Simulation summary

[vdW-DF2] CsYCdSe3 (Cmcm, #63): calculated band gap = 1.76 eV [measured: optical gap = 2.54 eV (for light along the 11.1 Å axis, at an unstated temperature, by optical absorption, on a single crystal)]
[PBEsol] tetragonal strontium molybdate (remark: without LO-TO splitting): highest Γ-point phonon frequency = 887 cm^-1 [measured: highest zone-centre phonon = 887 cm⁻¹ (powder, Raman)]
[AM05] rock-salt calcium telluride: C33 = 86.8 GPa, C44 = 18.6 GPa, C66 = 18.6 GPa
[revTPSS] antifluorite rubidium sulphide: volume = 39.7 Å³/atom [measured: volume = 37.31 Å³/atom (diffraction)]
[rev-vdW-DF2] rubidium tetrachlorocuprate (Cmce, #64): shear modulus (isotropic average) = 8.09 GPa, isotropic modulus of elasticity E = 21.0 GPa, isotropic Poisson ratio ν = 0.300, C11 = 45.2 GPa, C12 = 13.2 GPa, C13 = 12.9 GPa
[PBE0] bismuth oxyselenide (I4/mmm, #139), at the r2SCAN geometry: calculated minimum direct band gap = 2.76 eV
[r²SCAN0] LaVI5O16 (P2_1/c, #14): calculated band gap = 4.98 eV
[DD-r²SCANH] B1 magnesia, at the r2SCAN geometry: calculated minimum direct band gap = 8.63 eV [measured: band gap = 7.7 eV (direct, optical)]